[PBE0@PBE] HfZrGe2O8 (space group No. 119): calculated lowest direct band-gap energy E_dir = 7.001 eV
[Stillinger-Weber (force field)] Cd5Hg2SeTe6 (space group No. 44), +3% biaxial strain in the (001) plane: mean atomic volume = 33.8 Å^3/atom
[r2SCAN] Ta2SiGe (space group Pmmm): DOS at the Fermi level = 0.416 states/eV per atom, ⟨v_F⟩ = 7.886 10⁵ m/s
[PBEsol] InCoF4 (space group No. 215), on the lattice of InTiF4: net magnetic moment μ = 0.67 μB/atom
[PET-OMat-S (machine-learned potential)] BaPI (space group No. 9), +1.6% biaxial strain in the (010) plane (remark: without LO-TO splitting): top zone-centre optical mode = 172 1/cm
[HSE06@PBE] Sn8S2Se3Te3 (space group No. 25) (remark: doubtful: the gap is so narrow that the bands may be crossed or inverted): calculated E_g = 0.07 eV
[WC] Pb2TiReO6 (space group No. 225) (remark: doubtful: it includes the strain energy of another functional's geometry): heat of formation = -1.81 eV per atom
[MEAM (force field)] hcp Li, +2% uniaxial strain along [11-20] (remark: without LO-TO splitting): top zone-centre optical mode = 251 1/cm
[PBE] BaSrZr2O6 (space group No. 38) (remark: doubtful: it includes the strain energy of another functional's geometry): heat of formation = -3.27 eV per atom
[r2SCAN] Co (space group Fm-3m) (remark: doubtful): density of states N(E) averaged over approximately E_F ± 0.4 eV = 2.125 states/eV per atom
[LDA] cubic BaFeO3 (space group No. 221), no spin (remark: doubtful): density of states N(E) averaged over approximately E_F ± 0.4 eV = 1.161 states/eV per atom
[PBE+U] Sc4Ni3O6F6 (space group No. 217): maximum local spin moment = 1.810 μB
[PBE+D3] Cs2NaBiI6 (space group No. 123), P4/mmm order with 67% unlike pairs: total energy with respect to the Fm-3m-ordered phase = 24.13 meV atom⁻¹
[PBE+D3] AlGaF6 (space group R-3), +2.25% biaxial strain in the (0001) plane, other dimensions held: strain-induced change in total energy = 2.716 meV atom⁻¹, direction-averaged in-plane stress σ_ip (positive for tension) = 1.651 GPa
[r2SCAN] Ba2ZrTiO6 (space group No. 225) (remark: doubtful: it includes the strain energy of another functional's geometry): relative energy vs. the P4/mmm polymorph = -17.57 meV atom⁻¹
[PET-OMat-S (machine-learned potential)] AlSiGeTaO8 (space group No. 119), +1% biaxial strain in the (001) plane: mean atomic volume = 10.5 Å^3/atom
[GFN1-xTB (tight binding)] B6N3AsP2 (space group No. 8), +1% biaxial strain in the (001) plane: mean atomic volume = 9.2 Å^3/atom
[TPSS] MoCd6 (space group No. 225): maximum local spin moment = 0.199 μB
[LDA] ZnIn2S4 (space group No. 42) (remark: doubtful: it includes the strain energy of another functional's geometry): total energy with respect to the I-4-ordered phase = -0.432 meV atom⁻¹
[PBE+D3(BJ)] TaMoS2Se2 (space group No. 187), +3% biaxial strain in the (0001) plane: calculated E_g = 0.00 eV
[PBEsol] CdPbSSe (space group No. 160), +1% biaxial strain in the (11-20) plane: mean atomic volume = 24.1 Å^3/atom
[SevenNet-0 (machine-learned potential)] Ag5HgSbO6 (space group P-31c): heat of formation = -0.52 eV per atom
[PBEsol] double perovskite Ba2CoWO6, -0.75% biaxial strain in the (001) plane: mean atomic volume = 12.8 Å^3/atom [observed: unstrained Ba2CoWO6 (Fm-3m): volume 13.30 Å³/atom (diffraction)]
[PBEsol] AuAgSn2 (space group Imm2): calculated E_g = 0.00 eV